Calculated properties

[PBEsol] In4P3As (P3m1): volume = 26 Å³/atom
[rigid-ion Morse (force field)] orthorhombic CaTiO3 (Pnma), +1% biaxial strain in the (001) plane: volume = 11 Å³/atom [experiment: unstrained CaTiO3 (Pnma): volume 11.18 Å³/atom (diffraction)]
[PBEsol] Ta8Nb2C5 (C2/m), +3% uniaxial strain along [100]: volume = 14 Å³/atom
[PET-MAD-S 1.6 (machine-learned potential)] SnSi4C5 (P3m1), -1% uniaxial strain along [1-100]: volume = 11 Å³/atom